Computed values

strontium aluminum zirconium oxide SrAl2ZrO6 (No. 155) by mTASK (remark: doubtful) → hole eff. mass (directional harmonic avg.) 1.659 m₀
strontium cobalt nickel phosphide SrCoNiP2 (No. 22), F222 order by r2SCAN → electronic density of states near the Fermi level (within about 0.4 eV) 0.581 states/eV per atom, spin polarization P close to the Fermi level -0.20 %, largest local spin magnetic moment μ_spin 0.962 Bohr magnetons, relative energy E_rel (reference: I-4m2 ordering) -1.181 meV atom⁻¹
Hg4Zn2Se5Te (No. 156) by PBEsol → volume 27.7 Å^3/atom
Sc6In2ON (P4/mmm) by SevenNet-0 (machine-learned potential) → C44 32.29 GPa, Poisson's ratio ν_H in the Hill approximation 0.299, polycrystalline longitudinal elastic wave velocity v_l 5.443 km s⁻¹, transverse acoustic velocity v_T in polycrystalline form 2.913 km s⁻¹, elastic Debye temperature θ_D 371.5 K
zirconium nickel germanide Zr3Ni4Ge4 (No. 71), +3% shear strain between [100] and [010] by r2SCAN → computed band-gap energy 0.00 eV
GdAgIn intermetallic (No. 189), on the lattice of GdCuIn by PBEsol → net magnetic moment μ 2.39 Bohr magnetons per atom
magnesium chromium cobalt boride MgCrCo2B4 (No. 47) by PBEsol → elastic Debye temperature θ_D 729.1 K
WMo11 intermetallic (No. 71), +3.6% shear strain between [001] and [010] by r2SCAN → electronic density of states near the Fermi level (within about 0.4 eV) 0.583 states/eV per atom, E_strained − E_unstrained 7.264 meV atom⁻¹, τ_shear 4.074 GPa
CeZnIn (P63/mmc), +1.5% biaxial strain in the (11-20) plane by SevenNet-0 (machine-learned potential) → volume 23.7 Å^3/atom
MnAg2 (C2/m), +1.5% biaxial strain in the (010) plane by BLYP → electronic density of states near the Fermi level (within about 0.2 eV) 0.625 states/eV per atom, largest local spin magnetic moment μ_spin 3.877 Bohr magnetons
CrPtNi6 intermetallic (No. 123) by optPBE-vdW → electronic density of states near the Fermi level (within about 0.4 eV) 1.527 states/eV per atom, largest local spin magnetic moment μ_spin 1.319 Bohr magnetons
2H-NbSe2 (No. 194) by r2SCAN+D3(BJ) (remark: doubtful: a label or description may not fit the structure that was computed) → volume 22.3 Å^3/atom [measured: volume = 21.44 Å³/atom (diffraction)]